First-principles data

Task: estimate the PBEsol result for the (11-20) surface of Na2PdC2 [P-3m1] (4.5 Å film).
Answer: theoretical bandgap energy 1.2 eV
Experiment gives bulk Na2PdC2 (P-3m1) a smallest direct gap of 2.09 eV (powder, diffuse reflectance).

Task: estimate the PBE result for a (010)-oriented B2NAs surface [Cm, #8] (7.0 Å thin film).
Answer: theoretical bandgap energy 0.5 eV

Q: What does PBE0@PBE give for a (11-20)-oriented CuPt-ordered InGaP2 surface (6.0 Å thin film)?
A: The theoretical bandgap energy is 1.9 eV.
As measured, bulk Ga0.5In0.5P (CuPt-ordered, R3m) has a band gap of 1.85 eV (298 K, ordered alloy, smallest gap observed).

Q: What does HSE06@PBE give for a 2D sheet of orthorhombic GeSe (3-layer slab)?
A: The theoretical bandgap energy is 1.4 eV.
When GeSe (Pnma) is measured, the band gap is 1.26 eV (nanostructure, 4 layers, diffuse reflectance).

Task: estimate the HSE06 result for a (11-20)-oriented AlGaO3 surface [R3c, #161] (9.8 Å thin film).
Answer: theoretical bandgap energy 3.9 eV
When AlGaO3 (alloy, R-3c) is measured, the band gap is 6.45 eV (film, XPS energy-loss onset).

Q: What does PW91 give for W2MoSi3Ge3 [C2, #5]?
A: The theoretical bandgap energy is 0.0 eV.

Q: What does PBEsol give for CsKBr2 [P-3m1]?
A: The theoretical bandgap energy is 4.3 eV.

Q: What does PBE give for a sheet of Janus PtSSe [P3m1] (5 layers)?
A: The theoretical bandgap energy is 0.0 eV.

Task: estimate the HSEsol result for a sheet of Sc4SeTe5.
Answer: theoretical bandgap energy 0.9 eV

Q: What does PBE give for the (100) surface of TaNO [C2/m] (12.4 Å film)?
A: The theoretical bandgap energy is 2.3 eV.
When bulk TaNO (C2/m) is measured, the optical gap is 2.15 eV (roughly, at an unstated temperature).

Q: What does r2SCAN give for a (100) thin film of BiAs (with a thickness of about 11 Å)?
A: The theoretical bandgap energy is 0.0 eV.

Task: estimate the PBEsol result for a (0001)-oriented hcp Rh surface [P6_3/mmc, #194] (19.5 Å thin film).
Answer: theoretical bandgap energy 0.0 eV
In the lab, bulk Rh (Fm-3m) shows a band gap of 0 eV (a metal, no gap).